Simulation summary

[HSE06] rhombohedral barium metatitanate: calculated Eg^dir = 4.35 eV [measured: BaTiO3 (P4mm): smallest direct gap = 3.05 eV (298 K, optical absorption)]
[HSE06] La2MoO6 [I4_1/acd]: calculated Eg^dir = 4.39 eV, density = 5.78 g/cm3, energy relative to competing phases = -63 meV per atom [measured: optical gap = 3.65 eV (at an unstated temperature, by reflection spectroscopy, on a powder)]
[HSE06] palladous bromide (PdBr2) [Pnnm]: calculated Eg^dir = 2.33 eV
[HSE06] AgZn2AlO4 [I-42m]: calculated Eg^dir = 2.43 eV
[HSE06] ScIn3S6 [R3]: calculated Eg^dir = 2.43 eV, calculated SOC-corrected band gap = 2.30 eV
[HSE06] mercury(I) molybdate (Hg2MoO4) [P2_1/c]: calculated Eg^dir = 3.54 eV, calculated SOC-corrected band gap = 3.47 eV, density = 6.77 g/cm3, energy relative to competing phases = -53 meV per atom
[HSE06] CdSiSb2 [I-42d]: calculated Eg^dir = 0.85 eV, calculated SOC-corrected band gap = 0.69 eV
[HSE06] beryllium diboride (BeB2) [F-43m]: calculated Eg^dir = 1.74 eV, density = 2.57 g/cm3, energy relative to competing phases = 72 meV per atom [measured: BeB2 (phase not stated): density = 2.42 g/cm³ (pycnometry)]